DFT results

In experiments on BaZrN2 (P4/nmm), the smallest direct gap is 1.99 eV (298 K, diffuse reflectance) and the band gap is 1.97 eV (polycrystal, optical absorption edge). BaZrN$_{2}$ (space group P4/nmm) was studied in DFT-HSE06, where its computed least direct gap equals 2.07 eV and its computed band gap with spin-orbit coupling equals 2.01 eV. Within DFT-r2SCAN, Sr3Cu4Ge4 (space group Immm) is found to have a formation energy of -0.44 eV/atom. Within DFT-r2SCAN, stannite-type Cu$_{2}$MgSnS$_{4}$ is found to have a density of 4.00 g/cm³ and an energy above competing phases of 20 meV/atom. Within DFT-r2SCAN, CuZn$_{3}$InS$_{5}$ (space group P1) is found to have a bulk modulus of 76 GPa. Within DFT-r2SCAN, the NaPb$_{2}$S$_{3}$(101) surface (space group Immm) is found to have a work function of 5.07 eV. Within DFT-r2SCAN, the Zr$_{5}$Sn$_{3}$(11$\bar{2}$2) surface (space group P6$_{3}$/mcm) is found to have a work function of 3.82 eV. the CaBeSbH(11$\bar{2}$0) surface (space group P3m1) was studied in DFT-r2SCAN, where its ionization energy equals 4.70 eV. the La$_{2}$Au$_{2}$Cd(100) surface (space group P4/mbm) was studied in DFT-r2SCAN, where its work function equals 3.60 eV. In experiments on PrNi (Cmcm), the formation enthalpy is -56.2 kJ/mol (by direct synthesis calorimetry). Within DFT-r2SCAN, PrNi (space group Cmcm) is found to have a formation energy of -0.24 eV/atom. ZnV$_{3}$O$_{7}$ (space group Pnma) was studied in r2SCAN+U, where its period of the spin spiral equals 23 Å, its angle from collinear of the spiral's nearest spins that turn equals 27 ° and its twist of the spin spiral equals 156 ° per nm. Ce$_{3}$Al$_{4}$Si$_{6}$ (space group P$\bar{3}$m1) was studied in DFT-r2SCAN, where its volume equals 21.0 Å³/atom. Within DFT-r2SCAN, Sr$_{2}$GeO$_{4}$ (space group P$\bar{3}$m1) is found to have a volume of 17.2 Å³/atom. Within DFT-HSE06, Cd$_{2}$Sn$_{2}$As$_{3}$P (space group C2) is found to have a computed least direct gap of 0.50 eV and a computed band gap with spin-orbit coupling of 0.44 eV. TlPt$_{2}$S$_{3}$ (space group P$\bar{3}$m1) was studied in DFT-HSE06, where its computed band gap equals 1.58 eV. Within AMSET (on r2SCAN's bands), KCu$_{2}$NbS$_{4}$ (space group Ama2) (light: 520, lifetime: 1, gap: HSE06, bands: semilocal, shift: -0.53) (remark: with an input set by hand) is found to have a mobility of electrons in the cell of 1.9 cm²/(V s) and a mobility of holes in the cell of 3.5 cm²/(V s). Within DFT-r2SCAN, Fe5Ni2 (space group R-3m) is found to have a shear modulus of 60 GPa and a Young's modulus of 162 GPa. Lu2Sn2O7 (space group Fd-3m) was studied in DFT-HSE06, where its computed band gap equals 4.42 eV. HfPtAl (space group P$\bar{6}$2c) was studied in DFT-r2SCAN, where its formation energy equals -1.13 eV/atom. Within r2SCAN+DMFT at 600 K with a fixed double counting, paramagnetic, LaNiGa (space group Pnma) (double counting: fixed, bands: r2scan, kelvin: 600) is found to have a paramagnet's gap by DMFT of 0.0 eV, a mass enhancement by DMFT of 1.13, an electronic heat capacity coefficient γ by DMFT, per formula unit of 5.1 mJ/(mol K²), a paramagnet's largest lasting local moment along one axis by DMFT of 0.07 μB and a largest instantaneous local moment along one axis by DMFT of 1.01 μB. The (105) surface of Fe2Ir (space group I4/mmm) was studied in DFT-r2SCAN, where its work function equals 4.42 eV. Within r2SCAN+rVV10, Mg$_{2}$Cd$_{2}$TeSe$_{3}$ (space group C2) is found to have a formation energy of -1.00 eV/atom. As measured, Ag2MoO4 (Fd-3m) has a formation enthalpy of -206.6 kcal/mol, or -1.28 eV/atom (298 K). Within DFT-r2SCAN, spinel Ag$_{2}$MoO$_{4}$ is found to have a formation energy of -1.31 eV/atom. Within r2SCAN+rVV10, huntite (CaMg$_{3}$(CO$_{3}$)$_{4}$) is found to have a net magnetic moment of 0.00 μB/atom. Th$_{3}$Pd$_{2}$Si$_{4}$ (space group C2/m) was studied in DFT-r2SCAN, where its formation energy equals -0.97 eV/atom.